{"compound": "CaF6In", "space_group": "Fm-3m", "system": "under biaxial strain of +3% in the (001) plane, other dimensions fixed", "method": "PBEsol", "strain energy per atom [meV/atom]": 13.61, "mean biaxial stress (tension positive) [GPa]": 3.337}
{"compound": "Nb8Tl", "space_group": "I4/mmm", "method": "r2SCAN", "volume [Å³/atom]": 18.6}
{"compound": "Ag6Al5Ta", "space_group": "Cmmm", "system": "at the lattice parameters of TaRu6Al5", "method": "r2SCAN", "density of states within about 0.4 eV of the Fermi energy [states/eV per atom]": 0.368}
{"compound": "In2Ga4Te5Se", "space_group": "Cm", "system": "-3% biaxial strain in the (010) plane", "method": "HSE06+D3", "a-axis length [Å]": 17.33, "unit-cell parameter b [Å]": 4.154, "c-axis lattice parameter [Å]": 10.35, "D_calc [g/cm³]": 5.633, "nearest-neighbor distance averaged over all atoms [Å]": 2.588, "minimum distance from Se to its nearest neighbors [Å]": 2.435}
{"compound": "CdPb3S4", "space_group": "Imma", "method": "r2SCAN", "remark": "doubtful", "electron effective mass [mₑ]": 0.28}
{"compound": "VMoNi8", "space_group": "P4/m", "system": "+0.8% uniaxial strain along [100]", "method": "AM05", "calculated energy band gap [eV]": 0.00}
{"compound": "Cu3V", "space_group": "P63/mmc", "method": "r2SCAN", "remark": "not the ground state", "E_f [eV atom⁻¹]": 0.16}
{"compound": "RuWMoO8", "space_group": "Cm", "system": "-0.75% biaxial strain in the (100) plane", "method": "PBEsol", "density of states within about 0.4 eV of the Fermi energy [states/eV per atom]": 0.246, "strain energy per atom [meV/atom]": 2.479, "mean biaxial stress (tension positive) [GPa]": -3.605}
{"compound": "Ta5W2", "space_group": "R-3m", "method": "MS-PBEl", "calculated energy band gap [eV]": 0.00}
{"compound": "tantalum disulfide (TaS2)", "space_group": "R-3m", "method": "r2SCAN+D3(BJ)", "a-axis length [Å]": 3.363, "c-axis lattice parameter [Å]": 18.12, "D_calc [g/cm³]": 6.878, "nearest-neighbor distance averaged over all atoms [Å]": 2.465, "minimum distance from Ta to its nearest neighbors [Å]": 2.465, "maximum distance from Ta to its first-shell neighbors [Å]": 2.465, "experiment": "TaS2 (trigonal): density = 7.1 g/cm³ (powder, pyknometric)"}
{"compound": "Al4In2TbY", "space_group": "P4/mmm", "method": "MACE-MPA-0 (machine-learned potential)", "polycrystalline shear modulus in the Voigt-Reuss-Hill approximation [GPa]": 43.48, "E_VRH [GPa]": 106.4, "C11 [GPa]": 109.3, "C12 [GPa]": 41.06, "C13 [GPa]": 41.96, "C33 [GPa]": 109.9}
{"compound": "MgSn3C4N8", "space_group": "R-3m", "method": "PBEsol", "C13 [GPa]": 60.16, "C33 [GPa]": 192.9, "C44 [GPa]": 20.30, "isotropic Poisson ratio (VRH)": 0.343, "speed of sound (longitudinal, polycrystalline) [km/s]": 5.177, "polycrystalline transverse sound velocity [km/s]": 2.534}
{"compound": "orthorhombic dimolybdenum carbide", "system": "+0.5% (100) biaxial strain", "method": "r2SCAN", "volume [Å³/atom]": 12.5}
{"compound": "ordered Mg0.5Zn0.5O", "space_group": "Pm", "method": "PBEsol+D3(BJ)", "calculated lowest direct band-gap energy E_dir [eV]": 1.899, "experiment": "Mg0.5Zn0.5O (alloy, P63mc): band gap = 4.5 eV (film)"}
{"compound": "MnPbSr", "space_group": "P4/nmm", "method": "PBEsol", "remark": "not the ground state", "magnetic moment per atom [μ_B/atom]": 1.38}
{"compound": "CoCr8", "space_group": "I4/mmm", "system": "+1.5% (001) biaxial strain", "method": "PBEsol", "density of states within about 0.2 eV of the Fermi energy [states/eV per atom]": 1.002, "DOS spin polarization near EF [%]": 14.26, "largest local spin magnetic moment μ_spin [Bohr magnetons]": 1.309, "strain energy per atom [meV/atom]": 7.568, "mean biaxial stress (tension positive) [GPa]": 7.399}